Calculated properties

Experiment gives bulk La2O3 (P-3m1) a band gap of 6.0 eV. According to r²SCAN, hexagonal La$_{2}$O$_{3}$(0001) surface (slab thickness = 18.1 Å) has a calculated VBM–CBM gap of 4.36 eV. According to DFT-LDA, the (100) surface of TiWGe2Si2 (C2) (4.2 Å film) has a DOS near E$_{F}$ (about ±0.2 eV) of 0.601 states/eV per atom. According to GGA-PBEsol, GeTi2O6 (C2) has an a of 9.250 Å, a unit-cell edge length b of 5.599 Å, a c-axis length of 5.951 Å, a mass per unit volume of 2.851 g/cc, a nearest-neighbor distance averaged over all atoms of 1.771 Å and a β angle of the conventional unit cell of 92.43 deg. At the GGA-PBE level, neutral V$_\text{Se}$ in PdSeS (P2$_{1}$/c) (24-atom simulation cell, with respect to the elemental phases) (remark: doubtful: it relaxed to a cell whose proportions differ from the given one's by over 8%) shows a ΔE$_{f}$ of 1.60 eV. At the r²SCAN+rVV10 level, a sheet of PbI2 (P63mc) (4 layers) shows an electron affinity of 3.77 eV. According to GGA-PBEsol, Cl$_\text{S}$ (next to 2 Ga and 1 In) in a sheet of In$_{3}$Ga$_{3}$S$_{2}$Se$_{4}$ (16.7% Cl-doped) has a thickness d from the bottommost to the topmost atom of 5.173 Å, a ⟨d⟩ from the doped site to its 3 NNs of 2.603 Å and a change in the in-plane area per atom of 1.658 %. At the HSE06@PBE level, GaBO$_{2}$S(010) surface (Ima2) (slab thickness = 18.0 Å) shows a calculated VBM–CBM gap of 2.24 eV. According to PBE+D3(BJ), a sheet of ScNbS4 (P2/m) (2 layers) has an energy of cleavage of 0.51 J/m². According to DFT-LDA, cubic LaH$_{3}$(110) surface (slab thickness = 5.9 Å) (remark: doubtful: it includes the strain energy of another functional's geometry) has a γ$_{surf}$ of 1.05 J/m². According to GGA-PBE, TiNi$_{2}$Al$_{3}$ (P-3m1) has an a of 2.786 Å and a c-axis length of 12.51 Å. According to GGA-PBE, alpha-Ta$_{2}$C(10-10) surface (P-3m1) (slab thickness = 16.1 Å) has a DOS near E$_{F}$ (about ±0.2 eV) of 0.582 states/eV per atom. At the PBE+D3(BJ) level, Na$_{3}$Ag$_{2}$Cl$_{5}$ (Immm) (remark: doubtful: it includes the strain energy of another functional's geometry) shows a formation energy of -1.36 eV per atom. At the GGA-PBEsol level, CaMgTe$_{2}$(11-20) surface (P3m1) (slab thickness = 9.5 Å) shows an ionization potential (IP) of 5.49 eV. According to r²SCAN, In$_{3}$GaAs$_{4}$ (R3m) has an a of 4.246 Å and a c-axis length of 41.62 Å. According to PBE+D3(BJ), an atomically thin sheet of NbWTe4 (Pmn2_1) (2 layers) has a work function φ of 4.74 eV. According to GGA-PBEsol, MnP-type NiSi(001) surface (Pnma) (slab thickness = 5.5 Å) has a γ$_{surf}$ of 2.09 J/m². According to Stillinger-Weber (force field), Cd8S4TeSe3 (P3m1) has a cell volume per atom of 26.9 Å^3/atom. Experimentally, Al2O3 (C2/m) has a volume of 9.37 Å³/atom (diffraction). According to rigid-ion Morse (force field), θ-Al$_{2}$O$_{3}$ has a cell volume per atom of 8.9 Å^3/atom. According to PBE+D3(BJ), an ultrathin sheet of 3R-MoSSe (1 ML) has a formation energy of -0.73 eV per atom. In experiments on ZrO2 (monoclinic, P21/c), the formation enthalpy is -259 kcal/mol (298 K). At the r²SCAN level, ZrO$_{2}$ (P4$_{2}$/nmc) (remark: doubtful: it includes the strain energy of another functional's geometry) shows a formation energy of -3.77 eV per atom. In experiments on BiSbSe2Te (alloy, R-3m), the band gap is 0.26 eV (5 K, onset of infrared transmittance). At the HSE06@PBE level, BiSbSe$_{2}$Te (R3m) shows a calculated VBM–CBM gap of 0.69 eV. According to GGA-PBE, Si$_{3}$GeSn$_{2}$(100) surface (Imm2) (hydrogen-terminated film, 8.3 Å thick) has an electron affinity of 3.73 eV. At the HSE06@PBE level, LiYS$_{2}$ (R-3m) shows a calculated lowest direct bandgap of 4.020 eV. At the GGA-PBE level, GaSe(10-10) surface (P6$_{3}$/mmc) (slab thickness = 9.9 Å) shows a nearest-neighbor distance averaged over all atoms of 2.696 Å, a separation of the film's two opposite outermost atomic planes of 8.696 Å and a closest atom–atom distance of 2.659 Å. According to DFT-LDA, Cl$_\text{Te}$ (next to 3 Mo) in WMoTe$_{4}$ (P-6m2) (1-in-16 replacement) (remark: doubtful: it includes the strain energy of another functional's geometry) has a substitution energy of -0.28 eV. At the SevenNet-0 (machine-learned potential) level, In$_{2}$AlP$_{3}$(100) surface (I-4m2) (slab thickness = 8.1 Å) shows a γ$_{surf}$ of 0.60 J/m². According to GGA-PBEsol, Si$_{2}$CGe(11-20) surface (P3m1) (slab thickness = 5.1 Å) has a nearest-neighbor distance averaged over all atoms of 1.989 Å, a separation of the film's two opposite outermost atomic planes of 4.587 Å and a closest atom–atom distance of 1.793 Å. As measured, Al0.5In0.5N (alloy, wurtzite, P63mc) has an optical gap of 2.56 eV (film, sputtered on sapphire, degenerate n-type 10^20-10^21 cm-3, Burstein-Moss shifted). According to LAK, InAlN$_{2}$(11-20) surface (R3m) (slab thickness = 5.0 Å) has a calculated lowest direct bandgap of 1.004 eV. According to PBE+D3(BJ), NbSnS$_{4}$ (P2/m) has an a of 5.588 Å, a unit-cell edge length b of 3.498 Å, a c-axis length of 6.452 Å, a mass per unit volume of 4.475 g/cc, a nearest-neighbor distance averaged over all atoms of 2.492 Å and a β angle of the conventional unit cell of 90.74 deg. At the GGA-PBE level, Nb$_{2}$WMo$_{2}$(101) surface (I4/mmm) (slab thickness = 6.3 Å) shows a γ$_{surf}$ of 3.13 J/m². According to r²SCAN, the (11-20) surface of Ga2AsSb (P3m1) (4.2 Å film) has a nearest-neighbor distance averaged over all atoms of 2.446 Å, a separation of the film's two opposite outermost atomic planes of 2.859 Å and a closest atom–atom distance of 2.393 Å. At the r²SCAN level, SiGe (C2/c) shows a formation energy of 0.19 eV per atom.